GGA-PBE run on orthorhombic TaVO4 (#65) finished: a = 6.617 Å, b-axis length = 6.742 Å, unit-cell edge length c = 3.035 Å, mass density = 7.255 g/cm3, average nearest-neighbor distance ⟨dNN⟩ = 2.003 Å, min. Ta–1NN distance = 1.996 Å
GGA-PBEsol run on orthorhombic TiNiSi4 (#22) finished: a = 4.647 Å, b-axis length = 7.872 Å, unit-cell edge length c = 8.535 Å, mass density = 4.656 g/cm3, average nearest-neighbor distance ⟨dNN⟩ = 2.513 Å, min. Si–1NN distance = 2.508 Å
PBE+D3(BJ) run on hexagonal TaMoS4 (#187) finished: a = 3.228 Å, unit-cell edge length c = 11.99 Å, mass density = 6.218 g/cm3, average nearest-neighbor distance ⟨dNN⟩ = 2.434 Å
GGA-PBE run on rhombohedral Cr2CN (#166), antiferromagnetic order between adjacent (0001) planes finished: a = 2.968 Å, unit-cell edge length c = 13.79 Å, mass density = 6.160 g/cm3, average nearest-neighbor distance ⟨dNN⟩ = 2.051 Å
GGA-PBEsol run on tetragonal IrNi2Si6 (#139), at a pressure of 4.5 GPa finished: a = 3.846 Å, unit-cell edge length c = 16.31 Å, mass density = 6.583 g/cm3, average nearest-neighbor distance ⟨dNN⟩ = 2.335 Å, Ir-site bond length averaged over the 8 nearest neighbours = 2.419 Å
GGA-PBE run on tetragonal Ti2CN (#123) finished: a = 3.033 Å, unit-cell edge length c = 4.288 Å, mass density = 5.125 g/cm3, average nearest-neighbor distance ⟨dNN⟩ = 2.144 Å, min. Ti–1NN distance = 2.144 Å, longest Ti bond length in the first coordination shell = 2.145 Å
GGA-PBE run on trigonal potassium aluminum molybdate (#164), +1.2% biaxial strain parallel to (0001) finished: a = 5.676 Å, unit-cell edge length c = 7.256 Å, mass density = 3.166 g/cm3, average nearest-neighbor distance ⟨dNN⟩ = 1.882 Å, min. K–1NN distance = 2.961 Å, longest K bond length in the first coordination shell = 3.828 Å [measured: unstrained KAlMo2O8 (P-3m1): a = 5.545, c = 7.07 Å, density = 3.42 g/cm³ (directly measured density)]
r²SCAN run on orthorhombic MgZn2O3 (#44), at a pressure of 15 GPa finished: a = 3.149 Å, b-axis length = 9.404 Å, unit-cell edge length c = 4.394 Å, mass density = 5.182 g/cm3, average nearest-neighbor distance ⟨dNN⟩ = 1.908 Å, min. O–1NN distance = 1.897 Å
GGA-PBEsol run on YSc3AlN5 (Cm) finished: a = 9.952 Å, b-axis length = 4.528 Å, unit-cell edge length c = 7.032 Å, mass density = 4.699 g/cm3, average nearest-neighbor distance ⟨dNN⟩ = 2.149 Å, β (conventional cell) = 134.3 °
GGA-PBE run on Rb2Sn2O5 (P4/mmm) finished: a = 4.032 Å, unit-cell edge length c = 9.314 Å, mass density = 5.355 g/cm3, average nearest-neighbor distance ⟨dNN⟩ = 2.240 Å, min. Sn–1NN distance = 2.026 Å, longest Sn bond length in the first coordination shell = 2.064 Å
GGA-PBEsol run on tetragonal RuCu3 (#123) finished: a = 2.532 Å, unit-cell edge length c = 7.468 Å, mass density = 10.12 g/cm3, average nearest-neighbor distance ⟨dNN⟩ = 2.532 Å, min. Cu–1NN distance = 2.532 Å, longest Cu bond length in the first coordination shell = 2.641 Å
GGA-PBEsol run on monoclinic PZT 60/40 (#8), -1% uniaxial strain parallel to [100] finished: a = 17.06 Å, b-axis length = 5.776 Å, unit-cell edge length c = 7.123 Å, mass density = 8.023 g/cm3, average nearest-neighbor distance ⟨dNN⟩ = 2.039 Å, min. Pb–1NN distance = 2.377 Å
GGA-PBE run on monoclinic Mg5ZnO6 (#10), -3.6% uniaxial strain parallel to [001] finished: a = 5.257 Å, b-axis length = 3.037 Å, unit-cell edge length c = 7.115 Å, mass density = 4.136 g/cm3, average nearest-neighbor distance ⟨dNN⟩ = 2.106 Å, min. Mg–1NN distance = 2.097 Å
GGA-PBEsol run on monoclinic MnCoSb4 (#10) finished: a = 5.689 Å, b-axis length = 3.299 Å, unit-cell edge length c = 6.475 Å, mass density = 8.211 g/cm3, average nearest-neighbor distance ⟨dNN⟩ = 2.538 Å, β (conventional cell) = 90.06 °
GGA-PBE run on orthorhombic CaCdAsBr (#25), at a pressure of 1 GPa finished: a = 4.675 Å, b-axis length = 5.019 Å, unit-cell edge length c = 5.875 Å, mass density = 3.701 g/cm3, average nearest-neighbor distance ⟨dNN⟩ = 2.700 Å, min. Cd–1NN distance = 2.559 Å
GGA-PBEsol run on orthorhombic CrFeAs2 (#26) finished: a = 3.227 Å, b-axis length = 6.045 Å, unit-cell edge length c = 5.510 Å, mass density = 7.961 g/cm3, average nearest-neighbor distance ⟨dNN⟩ = 2.347 Å
GGA-PBE run on trigonal SnSi3 (#156), +0.8% biaxial strain parallel to (0001) finished: a = 4.088 Å, unit-cell edge length c = 6.711 Å, mass density = 3.471 g/cm3, average nearest-neighbor distance ⟨dNN⟩ = 2.445 Å, min. Si–1NN distance = 2.378 Å, longest Si bond length in the first coordination shell = 2.630 Å
GGA-PBEsol run on rhombohedral Sc3In2N5 (#166) finished: a = 3.234 Å, unit-cell edge length c = 38.91 Å, mass density = 6.143 g/cm3, average nearest-neighbor distance ⟨dNN⟩ = 2.255 Å, min. Sc–1NN distance = 2.235 Å, longest Sc bond length in the first coordination shell = 2.267 Å
r²SCAN run on Sr2ZnWO6 (Fm-3m), at 2 GPa finished: a = 7.930 Å, mass density = 6.933 g/cm3, average nearest-neighbor distance ⟨dNN⟩ = 2.106 Å [measured: Sr2ZnWO6 (Fm-3m) at ambient pressure: a = 7.956 Å (diffraction)]
GGA-PBE run on BaSrTi2O6 (P4mm) finished: a = 3.968 Å, unit-cell edge length c = 8.166 Å, mass density = 5.381 g/cm3, average nearest-neighbor distance ⟨dNN⟩ = 2.084 Å
GGA-PBEsol run on tetragonal TiTaRu2 (#123) finished: a = 3.073 Å, unit-cell edge length c = 6.249 Å, mass density = 12.13 g/cm3, average nearest-neighbor distance ⟨dNN⟩ = 2.660 Å, min. Ru–1NN distance = 2.643 Å, longest Ru bond length in the first coordination shell = 3.241 Å
GGA-PBEsol run on orthorhombic TiTaMo2 (#44), +2% biaxial strain parallel to (100) finished: a = 3.108 Å, b-axis length = 4.528 Å, unit-cell edge length c = 9.273 Å, mass density = 10.71 g/cm3, average nearest-neighbor distance ⟨dNN⟩ = 2.710 Å, min. Mo–1NN distance = 2.671 Å
GGA-PBEsol run on rhombohedral Mn2FeTe3 (#167), at a pressure of 4 GPa finished: a = 6.896 Å, unit-cell edge length c = 15.10 Å, mass density = 8.791 g/cm3, average nearest-neighbor distance ⟨dNN⟩ = 2.562 Å, min. Te–1NN distance = 2.615 Å, longest Te bond length in the first coordination shell = 2.629 Å
GGA-PBEsol run on chromium(III) oxychloride, two-dimensional structure finished: a = 3.159 Å, b-axis length = 3.836 Å, average nearest-neighbor distance ⟨dNN⟩ = 2.079 Å, geometric thickness (center to center of the outermost atoms) = 5.045 Å